When InLuO₂Se (P2/m, No. 10) (under 10 GPa pressure) is calculated with PBEsol, the lattice constant a is 4.220 Å, the lattice constant b is 3.344 Å, the lattice constant c is 5.982 Å, the density is 8.276 g/cm³ and the mean distance to the nearest neighbour is 2.199 Å. When TiLuO₃Cl (C2/m, No. 12) (-0.8% (010) biaxial strain) is calculated with PBE, the lattice constant a is 9.848 Å, the lattice constant b is 3.861 Å, the lattice constant c is 9.543 Å, the density is 5.831 g/cm³, the mean distance to the nearest neighbour is 2.070 Å and the shortest distance from Lu to its first shell of neighbours is 2.133 Å. We ran PBE on WRh3 (P63/mmc) (+2% biaxial strain in the (0001) plane) and found that its lattice constant a is 5.615 Å, its lattice constant c is 4.314 Å, its density is 13.89 g/cm³, its mean distance to the nearest neighbour is 2.693 Å, its shortest distance from W to its first shell of neighbours is 2.693 Å and its longest distance from W to its first shell of neighbours is 2.807 Å. Measurements on unstrained WRh3 (P63/mmc) find a = 5.453, c = 4.35 Å (diffraction). We ran PBE on cubic lanthanum titanium trioxide (Pm-3m, No. 221) and found that its lattice constant a is 3.955 Å, its density is 6.300 g/cm³ and its mean distance to the nearest neighbour is 2.141 Å. Experimentally, it has a = 3.92 Å (diffraction). When YbC₆ (P6₃/mmc, No. 194) (-0.75% (0001) biaxial strain) is calculated with PBEsol, the lattice constant a is 4.291 Å, the lattice constant c is 8.774 Å, the density is 5.817 g/cm³, the mean distance to the nearest neighbour is 1.600 Å, the shortest distance from Yb to its first shell of neighbours is 2.619 Å and the longest distance from Yb to its first shell of neighbours is 2.619 Å. As measured, unstrained YbC6 (P63/mmc) has a = 4.32, c = 9.147 Å (first-stage graphite intercalation compound, X-ray diffraction). When MoReTe4 (P-6m2) (at 8 GPa) is calculated with rev-vdW-DF2, the lattice constant a is 3.421 Å, the lattice constant c is 13.13 Å, the density is 9.892 g/cm³, the mean distance to the nearest neighbour is 2.697 Å, the shortest distance from Mo to its first shell of neighbours is 2.700 Å and the longest distance from Mo to its first shell of neighbours is 2.700 Å. We ran PBE on Cr₄AlAuS₈ (F-43m, No. 216) (ferromagnetic order) and found that its lattice constant a is 10.09 Å, its density is 4.454 g/cm³ and its mean distance to the nearest neighbour is 2.347 Å. When ZnCdMgTe₃ (P3m1, No. 156) is calculated with PBE, the lattice constant a is 4.543 Å, the lattice constant c is 11.20 Å, the density is 4.851 g/cm³, the mean distance to the nearest neighbour is 2.759 Å, the shortest distance from Mg to its first shell of neighbours is 2.796 Å and the longest distance from Mg to its first shell of neighbours is 2.813 Å. When Rh₆EuGeSi₃ (P-6m2, No. 187) is calculated with PBE+U, the lattice constant a is 7.112 Å and the lattice constant c is 3.827 Å. We ran PBE on InGaAsBi (Pmm2, No. 25) (-1.2% (100) biaxial strain) and found that its lattice constant a is 4.451 Å, its lattice constant b is 4.420 Å, its lattice constant c is 6.306 Å, its density is 6.270 g/cm³, its mean distance to the nearest neighbour is 2.649 Å and its shortest distance from As to its first shell of neighbours is 2.585 Å. We ran PBE+D3(BJ) on ordered PtS₀.₂₅SeTe₀.₇₅ (P3m1, No. 156) and found that its lattice constant a is 3.860 Å, its lattice constant c is 19.43 Å, its density is 10.01 g/cm³, its mean distance to the nearest neighbour is 2.577 Å, its shortest distance from Te to its first shell of neighbours is 2.635 Å and its longest distance from Te to its first shell of neighbours is 2.667 Å. When SnCuNi₂ (F-43m, No. 216) (under 2 GPa pressure) is calculated with PBE, the lattice constant a is 5.978 Å, the density is 9.316 g/cm³, the mean distance to the nearest neighbour is 2.589 Å, the shortest distance from Ni to its first shell of neighbours is 2.589 Å, the longest distance from Ni to its first shell of neighbours is 2.589 Å and the change in volume is -1.326 %.